Calculated properties

At the PBE0@PBE level, a sheet of Sn2SSe3 shows a calculated smallest direct gap of 2.192 eV. According to vdW-DF-cx, HfSn3O8 (Pmm2) (remark: doubtful) has a hole eff. mass (directional harmonic avg.) of 2.266 m_0. At the DFT-PBEsol level, tetragonal TiPbO₃ shows a static dielectric constant of 77.4. Measurements on it find a static permittivity of 200 (tetragonal perovskite, 298 K). At the DFT-r2SCAN level, B20 PtAl (P213) (at 8 GPa) shows a lattice constant a of 4.820 Å, a density of 13.18 g cm⁻³, a mean NN distance of 2.575 Å, a shortest Pt–X distance (X in the first shell) of 2.575 Å, a largest Pt–ligand distance in the first coordination shell of 2.591 Å and a dilatation ΔV/V of -3.518 %. Experiment gives PtAl (FeSi type, P213) at ambient pressure a = 4.866 Å. Experiment gives PtAl (P213) at ambient pressure a density of 12.8 g/cm³ (X-ray). At the DFT-r2SCAN level, Ru2FePb (Fm-3m) (remark: doubtful) shows a density of states N(E) averaged over approximately E_F ± 0.2 eV of 0.469 states/eV per atom and a spin polarization near E_F of 4.03 %. According to SevenNet-l3i5 (machine-learned potential), ordered In₁.₅Al₀.₅O₃ (#146) has a cell volume per atom of 12.0 Å³ per atom. At the DFT-r2SCAN level, IrCuAl (C2/m) (at 2 GPa) shows a cell volume per atom of 13.1 Å³ per atom. At the PBEsol+D3 level, cubic K₂SiF₆ (#225) shows an effective mass of electrons of 0.56 m_0. At the GFN1-xTB (tight binding) level, AlGa₅N₆ (#8) ((001)-plane biaxial strain: +3%, cell clamped out of plane) shows an E_strained − E_unstrained of 15.31 meV/atom and a half-trace of the in-plane stress tensor (compression negative) of 5.942 GPa. At the revPBE level, PtPd₂Co (#8) shows a density of states N(E) averaged over approximately E_F ± 0.2 eV of 1.109 states/eV per atom, an average Fermi velocity of 2.912 10⁵ m/s, a spin polarization near E_F of -58.72 % and a max. atomic spin moment m_s of 2.116 μ_B. At the DFT-r2SCAN level, Ti₂ZrHf₃N₆ (#2) ((001)-plane biaxial strain: +1.6%) shows a largest N–ligand distance in the first coordination shell of 2.281 Å and a strain perpendicular to the (001) plane of -1.207 %. At the DFT-PBEsol level, In₂BSbAs₂ (#44) ((001)-plane biaxial strain: -2.25%, cell clamped out of plane) (remark: doubtful) shows an E_strained − E_unstrained of 12.18 meV/atom. According to DFT-PBEsol, Zr₂PbBaO₆ (#107) (-0.5% uniaxial strain parallel to [100]) has a cell parameter along the c axis of 8.434 Å, a density of 7.094 g cm⁻³, a mean NN distance of 2.181 Å, a shortest Ba–X distance (X in the first shell) of 2.859 Å, a largest Ba–ligand distance in the first coordination shell of 3.078 Å and a mean transverse normal strain of 0.143 %. According to DFT-PBE, a sheet of WNbS3Se (+1.5% uniaxial strain in its plane, at right angles to a shortest lattice vector) has a lattice constant a of 3.294 Å, a cell length b of 5.823 Å, a mean NN distance of 2.459 Å, a distance between the outermost atomic planes of 3.265 Å, a shortest Nb–X distance (X in the first shell) of 2.451 Å and a largest Nb–ligand distance in the first coordination shell of 2.595 Å. According to PET-OMAD-S (machine-learned potential), Sn2CGe (P-4m2) has a bulk modulus B_0 of 79 GPa. At the MACE-MPA-0+D3(BJ) (machine-learned potential) level, rutile HfO₂ (#136) shows a bulk modulus B_0 of 218 GPa. As measured, HfO2 (PbCl2 type, Pnma) has a bulk modulus of 340 GPa. At the optB88-vdW level, P2Se5 (Fdd2) (-1.2% biaxial strain in the (100) plane) shows an E_strained − E_unstrained of 0.655 meV/atom and a half-trace of the in-plane stress tensor (compression negative) of -0.315 GPa. According to rev-vdW-DF2, GeGa₂Te₄ (#166) (+3% [0001] uniaxial strain, lateral dimensions fixed) has a calculated electronic band gap of 0.00 eV. At the PBEsol+SOC level, ordered NiAs₀.₅Sb₀.₅ (#187) (at a pressure of 2 GPa) shows a density of states N(E) averaged over approximately E_F ± 0.2 eV of 0.511 states/eV per atom and an average Fermi velocity of 5.761 10⁵ m/s. At the RPBE level, W2CoNi (Fm-3m) (at 6 GPa) (remark: doubtful) shows a density of states N(E) averaged over approximately E_F ± 0.2 eV of 1.521 states/eV per atom and an average Fermi velocity of 2.910 10⁵ m/s. At the DFT-PBE level, TiNbAlC (P-6m2) (-1% biaxial strain in the (0001) plane) shows a calculated electronic band gap of 0.00 eV. At the rev-vdW-DF2 level, NaScH₂F₂ (#160) shows a cell volume per atom of 11.8 Å³ per atom. According to DFT-PBE, OsRuAs4 (P2/m) (+1.5% uniaxial strain along [001]) has a lowest ω_opt(Γ) (< 0 if imaginary) of 128.9 cm^-1. At the CHGNet 0.3.0 (machine-learned potential) level, chalcopyrite CuGaS2 (I-42d) shows a cell volume per atom of 19.1 Å³ per atom. As measured, it has a volume of 18.72 Å³/atom (diffraction).